We ran rSCAN on LaNi2Ge (space group No. 166) (remark: doubtful: the average over energy may be far from the value at the Fermi level itself, and can even change the other way) and found that its density of states within about 0.2 eV of the Fermi energy is 0.669 states/eV per atom.
We ran r²SCAN+SOC on ordered Hf0.5Zr1.5Cu (space group No. 99) and found that its density of states within about 0.2 eV of the Fermi energy is 0.531 states/eV per atom.
When Ti2Nb2N3 (space group C2/m) is calculated with SOGGA, the formation energy is -1.51 eV per atom.
We ran AM05 on ordered In0.25Al0.75P0.25Sb0.75 (space group No. 160) (-3% uniaxial strain along [11-20], other dimensions held) and found that its theoretical Eg^dir is 0.238 eV.
When Al2Se5 (space group No. 87) (+1% biaxial strain in the (001) plane) is calculated with PBEsol+D3(BJ)-ATM, the V/N is 22.6 Å^3/atom.
When CH4 (space group I-43m) is calculated with PBEsol+D3(BJ) (remark: without LO-TO splitting), the highest optical phonon frequency at Γ is 3074 cm⁻¹.
We ran LDA on LiNbPtHg (space group No. 216) and found that its orientationally averaged effective hole mass (harmonic average) is 0.257 mₑ, its Hill-averaged shear modulus GH is 58.56 GPa, its polycrystalline Young's modulus (Hill) is 158.1 GPa, its C11 is 209.4 GPa and its C12 is 158.0 GPa.
We ran LDA (VWN) on Mn6Zn2CN (space group No. 225) and found that its total magnetic moment per atom is 1.37 μB/atom.
When TaVN2 (space group No. 51) is calculated with HSE06, the theoretical electronic band gap is 0.00 eV.
We ran r²SCAN+D3(BJ) on HfMoS4 (space group No. 160) and found that its formation energy is -1.27 eV per atom.
We ran HSE06 on CrIn2SbO8 (space group No. 65) and found that its electron band mass is 1.30 mₑ.
We ran GGA-PBEsol on CrNb2CN2 (space group Immm) and found that its V/N is 10.1 Å^3/atom.
When ZnO (space group No. 186) (+0.5% biaxial strain in the (11-20) plane) is calculated with Tersoff (force field) (remark: without LO-TO splitting), the highest optical phonon frequency at Γ is 670 cm⁻¹.
We ran GGA-PBEsol on Cs2SiClBr5 (space group No. 107) and found that its incompressibility is 11 GPa.
When Ca2RhNiZn (space group No. 8) is calculated with SOGGA11, the density of states within about 0.4 eV of the Fermi energy is 0.667 states/eV per atom.
When YAl2N3 (space group No. 36) (on the lattice of InAl2N3) is calculated with r²SCAN, the mean nearest-neighbour distance is 1.916 angstrom and the average Y-site bond length (4 nearest neighbors) is 2.282 angstrom.
When ordered Mg0.25Hg0.75Se0.75Te0.25 (space group No. 156) is calculated with HSE06, the theoretical electronic band gap is 0.00 eV.
When Rb2Te5 (space group C2/m) is calculated with r²SCAN (remark: without LO-TO splitting), the highest optical phonon frequency at Γ is 167 cm⁻¹.
When beta-NiAl is calculated with optB88-vdW, the density of states within about 0.2 eV of the Fermi energy is 0.412 states/eV per atom and the mean magnitude of the group velocity on the Fermi surface is 7.133 10⁵ m/s.
When LiSrP (space group No. 187) (+2.4% biaxial strain in the (11-20) plane) is calculated with CHGNet 0.3.0 (machine-learned potential), the V/N is 23.4 Å^3/atom.
We ran vdW-DF2 on 1T-TaTe2 (space group No. 164) and found that its V/N is 31.7 Å^3/atom. Measurements on TaTe2 (C2/m) find a volume of 26.32 Å³/atom (diffraction).
When MnAlPb (space group Pnma) is calculated with GGA-PBEsol, the lowest optical-branch frequency at the BZ center (negative for an imaginary mode) is 31.06 cm⁻¹.
When ZnAl2Se4 (space group I-42m) (-1% biaxial strain in the (110) plane) is calculated with HSE06, the strain along the (110) plane normal is 0.374 %.
When ordered In0.5Ga0.5Te (space group No. 123) (at 3 GPa) is calculated with r²SCAN, the density of states within about 0.2 eV of the Fermi energy is 0.418 states/eV per atom, the ħω_p (directional average) is 6.151 eV, the ωp (basal plane) is 6.164 eV, the ħω_p,c is 6.125 eV, the direction-averaged ρλ is 13.25 10⁻¹⁶ Ω m² and the resistivity–mean free path product in the basal plane is 13.30 10⁻¹⁶ Ω m².